First-principles data

SrBaSbCl (R3m) / GGA-PBEsol (remark: without LO-TO splitting) / highest phonon wavenumber at q = 0 (without LO–TO splitting) 130 cm⁻¹
C12H16Cl4N2O6Pt (P-1), at 8 GPa / rVV10 (remark: doubtful: the cell isn't fully relaxed; without LO-TO splitting) / highest phonon wavenumber at q = 0 (without LO–TO splitting) 3535 cm⁻¹
Zr2HfS2Se4 (P3m1) / vdW-DF2 (remark: without LO-TO splitting) / highest phonon wavenumber at q = 0 (without LO–TO splitting) 291 cm⁻¹
gadolinium dicarbide (GdC2) (C2/m) / r²SCAN (remark: without LO-TO splitting) / highest phonon wavenumber at q = 0 (without LO–TO splitting) 1752 cm⁻¹
Na2Co2TeO6 (C2/m) / MACE-MPA-0 (machine-learned potential) (remark: without LO-TO splitting) / highest phonon wavenumber at q = 0 (without LO–TO splitting) 607 cm⁻¹
Au5Mo (Cmmm) / GGA-PBEsol (remark: not the ground state; without LO-TO splitting) / highest phonon wavenumber at q = 0 (without LO–TO splitting) 169 cm⁻¹
NbLu3O7 (Cmcm) / MACE-MPA-0 (machine-learned potential) (remark: without LO-TO splitting) / highest phonon wavenumber at q = 0 (without LO–TO splitting) 914 cm⁻¹
niobium disulphide (NbS2) (I41/a) / GGA-PBEsol (remark: without LO-TO splitting) / highest phonon wavenumber at q = 0 (without LO–TO splitting) 450 cm⁻¹ [observed: NbS2 (3-layer polytype, R3m): highest zone-centre phonon 450 cm⁻¹ (Raman spectroscopy)]
Al5Cu4Ir (C2/m) / MACE-MPA-0 (machine-learned potential) (remark: without LO-TO splitting) / highest phonon wavenumber at q = 0 (without LO–TO splitting) 377 cm⁻¹
Tl6Pd (P4/mmm) / SevenNet-l3i5 (machine-learned potential) (remark: without LO-TO splitting) / highest phonon wavenumber at q = 0 (without LO–TO splitting) 76 cm⁻¹
CsSbSeTe (R3m) / PET-OMAD-S (machine-learned potential) (remark: without LO-TO splitting) / highest phonon wavenumber at q = 0 (without LO–TO splitting) 162 cm⁻¹
Al5InB2N8 (P3m1) / PET-OMat-S (machine-learned potential) (remark: without LO-TO splitting) / highest phonon wavenumber at q = 0 (without LO–TO splitting) 1174 cm⁻¹
SnNi4Nd (Cmmm) / SevenNet-l3i5 (machine-learned potential) (remark: without LO-TO splitting) / highest phonon wavenumber at q = 0 (without LO–TO splitting) 280 cm⁻¹
RhRbCs2O6 (Fm-3m) / PET-OMat-S (machine-learned potential) (remark: without LO-TO splitting) / highest phonon wavenumber at q = 0 (without LO–TO splitting) 630 cm⁻¹
Cu4IrMo (F-43m) / GGA-PBEsol (remark: without LO-TO splitting) / highest phonon wavenumber at q = 0 (without LO–TO splitting) 419 cm⁻¹
Cu2Co2MoTi3 (P4mm) / GGA-PBEsol (remark: without LO-TO splitting) / highest phonon wavenumber at q = 0 (without LO–TO splitting) 306 cm⁻¹
MgPb3Se4 (R-3m) / PET-OMAD-S (machine-learned potential) (remark: without LO-TO splitting) / highest phonon wavenumber at q = 0 (without LO–TO splitting) 227 cm⁻¹
VLiTe2 (P63/mmc) / r²SCAN (remark: without LO-TO splitting) / highest phonon wavenumber at q = 0 (without LO–TO splitting) 339 cm⁻¹
Co2FeB4 (Immm) / PET-OMat-S (machine-learned potential) (remark: without LO-TO splitting) / highest phonon wavenumber at q = 0 (without LO–TO splitting) 907 cm⁻¹
In2CuAg2Pd (P3m1) / SevenNet-0 (machine-learned potential) (remark: without LO-TO splitting) / highest phonon wavenumber at q = 0 (without LO–TO splitting) 154 cm⁻¹
InCd2CuSe4 (I-42m) / PET-OMAD-S+D3(BJ) (machine-learned potential) (remark: without LO-TO splitting) / highest phonon wavenumber at q = 0 (without LO–TO splitting) 212 cm⁻¹
Pd4Pt2NbZr (P4/mmm) / SevenNet-0 (machine-learned potential) (remark: without LO-TO splitting) / highest phonon wavenumber at q = 0 (without LO–TO splitting) 172 cm⁻¹
PdAg2O2 (Immm), biaxial ε_∥ = -2%, (010) plane / DFT-LDA (remark: without LO-TO splitting) / highest phonon wavenumber at q = 0 (without LO–TO splitting) 518 cm⁻¹
C16H22Br6F2Sb2Sn (P-1) / r²SCAN+D3(BJ) (remark: without LO-TO splitting) / highest phonon wavenumber at q = 0 (without LO–TO splitting) 3208 cm⁻¹
HfNb3C2P2 (P3m1) / MACE-MPA-0 (machine-learned potential) (remark: without LO-TO splitting) / highest phonon wavenumber at q = 0 (without LO–TO splitting) 522 cm⁻¹
Y2TeS (R3m) / HSE03 (remark: without LO-TO splitting) / highest phonon wavenumber at q = 0 (without LO–TO splitting) 304 cm⁻¹
W4TaZrNb2Si4 (Amm2) / GGA-PBEsol (remark: without LO-TO splitting) / highest phonon wavenumber at q = 0 (without LO–TO splitting) 461 cm⁻¹
C6H28N6S6Sn2 (P-1) / r²SCAN (remark: without LO-TO splitting) / highest phonon wavenumber at q = 0 (without LO–TO splitting) 3448 cm⁻¹
Mn2Ru4SiGe (P4/mmm) / HSE (remark: without LO-TO splitting) / highest phonon wavenumber at q = 0 (without LO–TO splitting) 332 cm⁻¹
TlCdLi2 (F-43m) / DFT-LDA (remark: without LO-TO splitting) / highest phonon wavenumber at q = 0 (without LO–TO splitting) 312 cm⁻¹
Ge3Sn3C4 (R3m) / SevenNet-l3i5 (machine-learned potential) (remark: doubtful: it relaxed to a cell whose proportions differ from the given one's by over 8%; without LO-TO splitting) / highest phonon wavenumber at q = 0 (without LO–TO splitting) 877 cm⁻¹
Ga2Hf5Ge3 (R-3m) / MACE-MPA-0 (machine-learned potential) (remark: without LO-TO splitting) / highest phonon wavenumber at q = 0 (without LO–TO splitting) 211 cm⁻¹